DFT results

Task: estimate the r²SCAN+rVV10 result for an O-for-Cl substitution (1-fold site) in monoclinic PtTeCl2 in P2_1/m, #11 (on 1 of 16 sublattice sites).
Answer: unit-cell edge length a 7.902 Å, unit-cell edge length b 3.713 Å, cell length c 7.419 Å, mean dopant–nearest-neighbour distance 1.855 Å and relative change in volume per atom -0.087 %

Task: estimate the r²SCAN+D3(BJ) result for I substituting for Se (site 2 of 3) in monoclinic As2Se3 in P21/c (1 in 24).
Answer: unit-cell edge length a 4.326 Å, unit-cell edge length b 10.18 Å, cell length c 12.87 Å, average distance from the impurity site to the 2 nearest atoms 2.985 Å and relative change in volume per atom 1.953 %

Q: What does r2SCAN meta-GGA give for a Na-for-Al substitution in tetragonal Pt2CuAl in P4/mmm, #123 (on 1 of 8 sublattice sites)?
A: The unit-cell edge length a is 3.982 Å, the cell length c is 3.497 Å, the average distance from the impurity site to the 12 nearest atoms is 2.754 Å and the relative change in volume per atom is 0.784 %.

Q: What does r2SCAN meta-GGA give for an Al-for-Zn substitution in B2 YbZn (on 1 of 16 sublattice sites)?
A: The unit-cell edge length a is 3.549 Å, the average distance from the impurity site to the 8 nearest atoms is 3.105 Å and the relative change in volume per atom is 0.467 %.

Q: What does r2SCAN meta-GGA give for tetragonal Sr2ZnGa3Al4 in P-4m2, #115?
A: The unit-cell edge length a is 4.368 Å and the cell length c is 10.99 Å.

Q: What does r2SCAN meta-GGA give for a Sb-for-Si substitution (site 1 of 2) in hexagonal Ba2NiSi3 in P-62m, #189 (on 1 of 18 sublattice sites)?
A: The unit-cell edge length a is 11.48 Å, the cell length c is 3.894 Å, the average distance from the impurity site to the 4 nearest atoms is 2.663 Å and the relative change in volume per atom is 0.972 %.

Task: estimate the r2SCAN meta-GGA result for a Cd-for-Ru substitution in marcasite-type ruthenium dinitride (on 1 of 8 sublattice sites).
Answer: unit-cell edge length a 4.049 Å, unit-cell edge length b 4.935 Å, cell length c 2.804 Å, average distance from the impurity site to the 6 nearest atoms 2.270 Å and relative change in volume per atom 3.999 %

Q: What does r2SCAN meta-GGA give for Hf3Rh2NiGa2Al in Cm?
A: The unit-cell edge length a is 7.162 Å, the unit-cell edge length b is 12.50 Å and the cell length c is 3.249 Å.

Q: What does GGA-PBEsol give for an Ag-for-Mg substitution in tetragonal MgY2Te4 in I4_1/amd, #141 (on 1 of 4 sublattice sites)?
A: The unit-cell edge length a is 8.713 Å, the cell length c is 12.48 Å, the average distance from the impurity site to the 4 nearest atoms is 2.746 Å and the relative change in volume per atom is -0.829 %.

Q: What does r2SCAN meta-GGA give for La3In3Ga in P-1?
A: The unit-cell edge length a is 4.620 Å, the unit-cell edge length b is 6.443 Å and the cell length c is 15.23 Å.

When TlF3 (Pnma) is measured, a = 5.81, b = 6.97, c = 4.84 Å (diffraction, on the paper's own axes) and the density is 8.65 g/cm³ (298 K).
Q: What does r2SCAN meta-GGA give for orthorhombic thallium(III) fluoride in Pnma, #62?
A: The unit-cell edge length a is 5.942 Å, the unit-cell edge length b is 7.008 Å, the cell length c is 4.803 Å, the mass density is 8.681 g/cm³, the average nearest-neighbor distance is 2.194 Å and the shortest interatomic distance is 2.152 Å.

Experimentally, SbTaO4 (Pnna) has a = 5.542, b = 11.78, c = 4.916 Å (diffraction, on the paper's own axes).
Q: What does r2SCAN meta-GGA give for orthorhombic SbTaO4 in Pnna, #52?
A: The unit-cell edge length a is 5.559 Å, the unit-cell edge length b is 11.89 Å and the cell length c is 4.970 Å.

Q: What does r2SCAN meta-GGA give for monoclinic Ag2CdSnSe4 in Pm, #6?
A: The unit-cell edge length a is 7.063 Å, the unit-cell edge length b is 4.228 Å, the cell length c is 7.573 Å and the β (conventional cell) is 90.44 °.

Task: estimate the r2SCAN meta-GGA result for cubic NbFe in Pm-3m, #221.
Answer: unit-cell edge length a 3.081 Å, mass density 8.444 g/cm³, average nearest-neighbor distance 2.668 Å and mean bond length at the Fe site for 8-fold coordination 2.668 Å

Q: What does r2SCAN meta-GGA give for a Ni-for-Ta substitution in wolframite-type indium tantalate (on 1 of 4 sublattice sites)?
A: The unit-cell edge length a is 4.796 Å, the unit-cell edge length b is 5.734 Å, the cell length c is 5.135 Å, the average distance from the impurity site to the 6 nearest atoms is 1.885 Å and the relative change in volume per atom is -2.755 %.

Task: estimate the r2SCAN meta-GGA result for trigonal Mg3Cd2HgTe6 in P3m1, #156.
Answer: unit-cell edge length a 4.612 Å and cell length c 22.51 Å

Task: estimate the r²SCAN+rVV10 result for an Au-for-Bi substitution (site 2 of 2) in trigonal GeBi4Te7 in P-3m1, #164 (on 1 of 12 sublattice sites).
Answer: unit-cell edge length a 4.351 Å, cell length c 24.34 Å and relative change in volume per atom -1.220 %

Q: What does r2SCAN meta-GGA give for a Mo-for-Fe substitution (site 1 of 4) in tetragonal Fe4Co4PtNi in P4mm, #99 (on 1 of 16 sublattice sites)?
A: The unit-cell edge length a is 2.861 Å, the cell length c is 14.51 Å, the average distance from the impurity site to the 8 nearest atoms is 2.510 Å and the relative change in volume per atom is 1.174 %.

Q: What does r2SCAN meta-GGA give for a Cu-for-Ag substitution in tetragonal SrAg2GaGe in I4mm, #107 (on 1 of 10 sublattice sites)?
A: The unit-cell edge length a is 4.511 Å, the cell length c is 10.46 Å, the average distance from the impurity site to the 4 nearest atoms is 2.499 Å and the relative change in volume per atom is -1.366 %.

Task: estimate the r2SCAN meta-GGA result for monoclinic In3AlSb4 in C2, #5.
Answer: unit-cell edge length a 9.133 Å, unit-cell edge length b 12.91 Å and cell length c 4.568 Å

Q: What does GGA-PBEsol give for monoclinic RbO8 in C2/m, #12?
A: The unit-cell edge length a is 9.439 Å, the unit-cell edge length b is 5.401 Å and the cell length c is 6.582 Å.

Q: What does r2SCAN meta-GGA give for tetragonal In8Se in I4/mmm, #139?
A: The unit-cell edge length a is 11.53 Å, the cell length c is 3.582 Å, the mass density is 6.954 g/cm³, the average nearest-neighbor distance is 3.153 Å and the shortest interatomic distance is 3.082 Å.

Q: What does r2SCAN meta-GGA give for Ag substituting for Pd (site 3 of 3) in Pd5In6 in C2/m (1 in 15)?
A: The unit-cell edge length a is 8.015 Å, the unit-cell edge length b is 13.60 Å, the cell length c is 4.581 Å, the average distance from the impurity site to the 14 nearest atoms is 3.027 Å and the relative change in volume per atom is 0.608 %.

Task: estimate the HSE06 hybrid DFT result for a Co-for-Ge substitution in post-perovskite magnesium metagermanate in Cmcm, #63 (on 1 of 6 sublattice sites).
Answer: unit-cell edge length a 2.800 Å, unit-cell edge length b 9.313 Å, cell length c 6.899 Å, average distance from the impurity site to the 6 nearest atoms 1.875 Å and relative change in volume per atom -0.795 %